DFT results

Compound	Symmetry	System	Method	Remark	Result	measured
ordered PtPdGe0.5Si1.5	Pm	-0.75% [010] uniaxial strain	GGA-PBE	-	mean density of states in a window of roughly ±0.2 eV centred on E_F 0.274 states/eV per atom	-
dhcp Al	P63/mmc	started as P63/mmc	r2SCAN meta-GGA	-	volume per atom 16 Å^3/atom	Al (Fm-3m): volume = 16.60 Å³/atom (diffraction)
SnPbS2	Cm	under biaxial strain of -4.5% in the (010) plane	PET-MAD-S 1.6 (machine-learned potential)	-	energy difference ΔE with respect to the unstrained lattice 30.63 meV atom⁻¹; mean biaxial stress (tension positive) -4.688 GPa	-
NbSe2 (niobium diselenide)	-	2D sheet	GGA-PBEsol	-	mean density of states in a window of roughly ±0.2 eV centred on E_F 0.868 states/eV per atom	-
In8AuCuMn2	P422	-1% [110] uniaxial strain	GGA-PBE	-	mean density of states in a window of roughly ±0.4 eV centred on E_F 0.532 states/eV per atom; spin polarization around the Fermi energy 1.66 %; highest spin magnetic moment among all atomic sites 3.352 Bohr magnetons; energy difference ΔE with respect to the unstrained lattice 0.465 meV atom⁻¹; σ_uniaxial (tensile > 0) -0.681 GPa	-
B1 rubidium chloride	-	-	LAK	-	volume per atom 35 Å^3/atom	volume = 35.63 Å³/atom (diffraction)
TaSbO5	P2/m	under biaxial strain of +2.4% in the (001) plane	GGA-PBE	doubtful: the gap is so narrow that the bands may be inverted	hole conductivity effective mass (directional harmonic mean) 1.814 m_0	-
Rh3GdB	Pm-3m	-	GGA-PBEsol	-	calculated electronic band gap 0.0 eV	band gap = 0 eV (metallic, no gap)
CrAsS4	-	2D sheet, +0.75% in-plane biaxial strain	MACE-MPA-0 (machine-learned potential)	not the ground state	energy difference ΔE with respect to the unstrained lattice 0.828 meV atom⁻¹; avg. in-plane σ_2D (tension > 0) 0.506 N/m	-
Mn3CuLi2O8	R-3m	-	PBE+U	-	net spin moment 0.7 μB per atom	-
BaNa4CS	P-6m2	-	GGA-PBEsol	-	volume per atom 25 Å^3/atom	-
GaSb (gallium antimonide)	-	-	GGA-PBEsol	-	E_f -0.1 eV per atom	formation enthalpy = -41.8 kJ/mol (298 K)
HfGe2SiO8	C2/m	-	DFT-LDA	-	hole conductivity effective mass (directional harmonic mean) 1.621 m_0; polycrystalline shear modulus in the Voigt-Reuss-Hill approximation 138.1 GPa; E_VRH 351.2 GPa	-
Ti4C3N	Pm-3m	in the Hf4C3N lattice	DFT-LDA	-	mean density of states in a window of roughly ±0.2 eV centred on E_F 0.292 states/eV per atom	-
Al8P3NAs4	R3m	-	GFN1-xTB (tight binding)	-	volume per atom 20 Å^3/atom	-
InGaN2	R3m	-	GGA-PBEsol	without LO-TO splitting	maximum zone-center phonon frequency (no LO-TO splitting) 647 cm⁻¹	-
WLa2S6	R-3	at 3 GPa	GGA-PBE	-	ΔV/V_0 -4.949 %	-
Ge3SSe2	P-3m1	at 3 GPa	B3LYP	doubtful: the step to a band edge, which was taken from another method's bands, may not hold here	calculated electronic band gap 0.0 eV	-
lanarkite-type dilead molybdate	-	-	PBE0@PBE	-	calculated minimum direct band gap 4.991 eV	-
CaHfO3	Pm-3m	on the lattice of SrHfO3	CHGNet 0.3.0 (machine-learned potential)	without LO-TO splitting	maximum zone-center phonon frequency (no LO-TO splitting) 633 cm⁻¹	-
Cd2Pt	Fm-3m	-	PET-OMat-S (machine-learned potential)	-	polycrystalline shear modulus in the Voigt-Reuss-Hill approximation 11.33 GPa; E_VRH 32.49 GPa; elastic stiffness constant C11 95.41 GPa; elastic stiffness constant C12 75.29 GPa; elastic stiffness constant C44 12.27 GPa	-
Bi2Rb3	C2/c	-	GGA-PBEsol	-	E_f -0.3 eV per atom	-
ordered Cd0.25Zn0.75Se0.5Te0.5	Pm	-	MACE-MPA-0 (machine-learned potential)	-	polycrystalline shear modulus in the Voigt-Reuss-Hill approximation 19.45 GPa; E_VRH 50.95 GPa; Poisson's ratio (Hill) 0.310; aggregate compressional wave velocity V_P 3.643 km/s; shear sound speed (polycrystalline) 1.911 km/s; Θ_D (elastic) 209.2 K	-
TeSe	Imma	-	r2SCAN meta-GGA	doubtful: it includes the strain energy of another functional's geometry	energy difference ΔE with respect to the P4/mmm ordered configuration 6.799 meV atom⁻¹	-